DFT results

crystal; space group; case; functional; result; lab value
MoVTiN3; P3m1; at 1.5 GPa; PBE; "unit-cell parameter a 2.945 Å; lattice constant c 7.536 Å; calculated density 6.945 g/cm³; average nearest-neighbour interatomic distance 2.090 Å; minimum first-shell distance around V 2.035 Å; maximum first-shell V–neighbour separation r_max 2.111 Å"; -
HfZr2TiSi8; Amm2; -; PBEsol; "unit-cell parameter a 7.267 Å; unit cell dimension b 3.634 Å; lattice constant c 14.24 Å; calculated density 5.595 g/cm³; average nearest-neighbour interatomic distance 2.540 Å"; -
Co2Ni2GeSi3; Pm; -; PBEsol; "unit-cell parameter a 5.217 Å; unit cell dimension b 3.158 Å; lattice constant c 5.787 Å; calculated density 6.829 g/cm³; average nearest-neighbour interatomic distance 2.270 Å; conventional unit cell angle β 90.03 deg"; -
TaMoS4; P-6m2; +1.5% biaxial strain in the (0001) plane; rev-vdW-DF2; "unit-cell parameter a 3.295 Å; lattice constant c 12.18 Å; calculated density 5.875 g/cm³; average nearest-neighbour interatomic distance 2.455 Å; minimum first-shell distance around Ta 2.470 Å; maximum first-shell Ta–neighbour separation r_max 2.470 Å"; -
ordered W0.5Mo0.5NCl; P-6m2; at 5 GPa; PBE+D3(BJ); "unit-cell parameter a 2.949 Å; lattice constant c 10.36 Å; calculated density 8.060 g/cm³; average nearest-neighbour interatomic distance 2.267 Å; mean distance between the chlorine site and the 13 closest atoms 2.840 Å"; -
ordered Ba0.5Ca0.5WO4; I-4; at 5 GPa; r2SCAN; "unit-cell parameter a 5.379 Å; lattice constant c 11.66 Å; calculated density 6.625 g/cm³; average nearest-neighbour interatomic distance 1.907 Å; minimum first-shell distance around Ba 2.610 Å; maximum first-shell Ba–neighbour separation r_max 2.641 Å"; -
ordered PdGe0.5Si0.5; Pmn21; -1% biaxial strain in the (010) plane; PBEsol; "unit-cell parameter a 3.399 Å; unit cell dimension b 5.797 Å; lattice constant c 6.110 Å; calculated density 8.649 g/cm³; average nearest-neighbour interatomic distance 2.469 Å; minimum first-shell distance around Si 2.426 Å"; -
Ta2Pt3Se8; Pbam; -1% biaxial strain in the (001) plane; PBEsol; "unit-cell parameter a 10.74 Å; unit cell dimension b 14.88 Å; lattice constant c 3.563 Å; calculated density 9.208 g/cm³; average nearest-neighbour interatomic distance 2.473 Å; minimum first-shell distance around Pt 2.423 Å"; -
Al2CuNi; Imm2; +0.5% uniaxial strain along [001]; PBEsol; "unit-cell parameter a 2.743 Å; unit cell dimension b 7.764 Å; lattice constant c 4.759 Å; calculated density 5.774 g/cm³; average nearest-neighbour interatomic distance 2.479 Å; minimum first-shell distance around Ni 2.474 Å"; -
LiFeGeO4; P6222; -; PBE+U; "unit-cell parameter a 5.565 Å; lattice constant c 12.36 Å"; -
ScV2N2Br; P-6m2; -; PBE; "unit-cell parameter a 3.122 Å; lattice constant c 9.390 Å; calculated density 5.338 g/cm³; average nearest-neighbour interatomic distance 2.118 Å"; -
FeTc2As; I-4; -; PBE; "unit-cell parameter a 9.572 Å; lattice constant c 4.883 Å"; -
MnTi2O4; Fd-3m; -; r2SCAN; "unit-cell parameter a 8.567 Å; calculated density 4.535 g/cm³; average nearest-neighbour interatomic distance 2.023 Å"; a = 8.6 Å (spinel, powder), density 4.37 g/cm³ (spinel, pycnometry)
ZnO; -; -; PBEsol; "unit-cell parameter a 3.238 Å; lattice constant c 5.225 Å; calculated density 5.698 g/cm³; average nearest-neighbour interatomic distance 1.973 Å"; a = 3.249, c = 5.206 Å (298 K, diffraction), density 5.6 g/cm³ (zincite, synthetic)
gamma-Zn3P2O8; P21/c; -1% uniaxial strain along [010]; PBEsol; "unit-cell parameter a 5.057 Å; unit cell dimension b 8.361 Å; lattice constant c 8.706 Å; calculated density 4.015 g/cm³; average nearest-neighbour interatomic distance 1.642 Å; minimum first-shell distance around Zn 1.939 Å"; unstrained Zn3P2O8 (monoclinic): density 4 g/cm³ (288 K)
WSSe; R3m; +1.5% biaxial strain in the (0001) plane; PBE+D3(BJ); "unit-cell parameter a 3.268 Å; lattice constant c 18.41 Å; calculated density 8.628 g/cm³; average nearest-neighbour interatomic distance 2.462 Å; minimum first-shell distance around W 2.422 Å; maximum first-shell W–neighbour separation r_max 2.542 Å"; -